Q: What does optB88-vdW give for Mg2Al3GaO8 in Cm, No. 8?
A: The volume per atom is 9.1 A^3/atom.

Q: What does r²SCAN give for AgIn2SbS2 in I-4m2, No. 119?
A: The computed band-gap energy is 0.00 eV.

Q: What does rVV10 give for CaTc2O8 in P-3m1?
A: The ΔH_f is -1.98 eV atom⁻¹.

Task: estimate the r²SCAN result for BaCd2Ge2 in I4/mmm.
Answer: density of electronic states g(E) within roughly 0.2 eV on either side of the Fermi level 0.271 states/eV per atom

Task: estimate the r²SCAN result for MnP-type NiGe ((001)-plane biaxial strain: -2%).
Answer: density of electronic states g(E) within roughly 0.2 eV on either side of the Fermi level 0.334 states/eV per atom and average in-plane normal stress (+ tensile, − compressive) -4.861 GPa

Task: estimate the r²SCAN result for AlB3N4 in P-43m, No. 215 (uniaxial strain ∥ [110]: -0.5%).
Answer: E_strained − E_unstrained 0.402 meV atom⁻¹ and uniaxial stress (tension positive) -3.178 GPa

Q: What does rVV10 give for Na2ScO6Cl in R-3, No. 148?
A: The reciprocal of the direction-averaged inverse hole effective mass is 3.685 m_0, the modulus of rigidity (Hill average) is 71.49 GPa, the Young's modulus (Voigt–Reuss–Hill average) is 179.4 GPa, the elastic modulus C11 is 229.2 GPa and the elastic modulus C12 is 74.38 GPa.

Task: estimate the LDA (VWN) result for Pt3Pd in I4/mmm (+3% biaxial strain in the (001) plane, other dimensions held).
Answer: density of electronic states g(E) within roughly 0.2 eV on either side of the Fermi level 1.984 states/eV per atom and avg. Fermi velocity v_F 2.790 10⁵ m/s

Task: estimate the optB88-vdW result for W3Te4S2 in P1.
Answer: ΔH_f -0.31 eV atom⁻¹

Q: What does optB88-vdW give for Zr2ZnGe in P4/mmm?
A: The density of electronic states g(E) within roughly 0.2 eV on either side of the Fermi level is 0.850 states/eV per atom and the avg. Fermi velocity v_F is 3.663 10⁵ m/s.

Task: estimate the LDA result for Ge2Bi2Te5 in R3m, No. 160.
Answer: volume per atom 29.8 A^3/atom

Q: What does GGA-PBEsol give for Cd3Ir2Ag in P4/mmm, No. 123?
A: The elastic modulus C33 is 167.9 GPa, the elastic modulus C44 is 86.84 GPa and the VRH Poisson's ratio is 0.372.

Task: estimate the DD-r²SCANH result for LuOI in P4/nmm, No. 129.
Answer: computed band-gap energy 4.99 eV

When LiMgP (F-43m) is measured, the band gap is 2.43 eV (optical).
Task: estimate the HSE result for LiMgP in P63mc, No. 186.
Answer: computed band-gap energy 2.42 eV

Task: estimate the GGA-PBEsol result for Ca3Li2Al in P4/mmm, No. 123.
Answer: product of resistivity and electron mean free path along the c direction 18.23 10⁻¹⁶ Ω m²

Q: What does HSE give for Zr2TiGeO8 in C222, No. 21 (remark: doubtful: it includes the strain energy of another functional's geometry)?
A: The ΔH_f is -2.95 eV atom⁻¹.

Q: What does rVV10 give for ZrSn2S5Se in P3m1, No. 156 ((0001)-plane biaxial strain: +0.8%)?
A: The E_strained − E_unstrained is 1.273 meV atom⁻¹ and the average in-plane normal stress (+ tensile, − compressive) is 1.048 GPa.

Q: What does rev-vdW-DF2 give for Ru2Si3 in I4/mmm, No. 139?
A: The net magnetic moment μ is 0.15 μB/atom.

Task: estimate the GGA-PBEsol result for TlCdBiCl6 in P312, No. 149.
Answer: volume per atom 31.4 A^3/atom

Q: What does HSE give for CaPtAu2 in P4/mmm?
A: The ΔH_f is -0.58 eV atom⁻¹.

Q: What does GGA-PBEsol give for Cs2CaCl2I2 in I4/mmm, No. 139 (uniaxial strain ∥ [100]: +3%)?
A: The ε_s is 7.2.

Task: estimate the rev-vdW-DF2 result for TeSe2 in Cmmm, No. 65.
Answer: ΔH_f 0.08 eV atom⁻¹

Q: What does r²SCAN0 give for BaAsH in R3m, No. 160?
A: The computed band-gap energy is 2.15 eV.

Task: estimate the HSE result for MgPbF6 in R-3.
Answer: computed band-gap energy 5.44 eV

Task: estimate the MACE-MPA-0 (machine-learned potential) result for SbAlO2S in P4mm, No. 99.
Answer: minimum optical phonon frequency ω_min at the Γ point (imaginary modes negative) -65.84 1/cm

Task: estimate the DD-r²SCANH result for orthorhombic Cd2SnO4 ((100) plane strained biaxially by +2.4%, remaining dimensions unchanged).
Answer: computed smallest direct gap 2.591 eV

Task: estimate the HSE result for Cs2NaFeCl6 double perovskite in Fm-3m.
Answer: minimum optical phonon frequency ω_min at the Γ point (imaginary modes negative) 48.57 1/cm

Q: What does GGA-PBEsol give for AgCuZnSiSe4 in I-4, No. 82?
A: The minimum optical phonon frequency ω_min at the Γ point (imaginary modes negative) is 43.85 1/cm.

Q: What does HSE give for Al2BAs3 in P3m1, No. 156 (at 1.5 GPa)?
A: The computed band-gap energy is 1.28 eV.

Q: What does mBEEF give for HfTi2S5Se in P3m1, No. 156 (remark: doubtful: so small a gap may close between the k-points)?
A: The computed band-gap energy is 0.09 eV.

Q: What does GGA-PBEsol give for SnGe in F-43m, No. 216 (at 1.5 GPa)?
A: The volume per atom is 27.8 A^3/atom.

Task: estimate the PET-OMAD-S (machine-learned potential) result for In3Al2N2P3 in R3m, No. 160 (+2.4% axial strain along [1-100] at fixed cross-section) (remark: without LO-TO splitting).
Answer: highest Γ-point phonon frequency 682 1/cm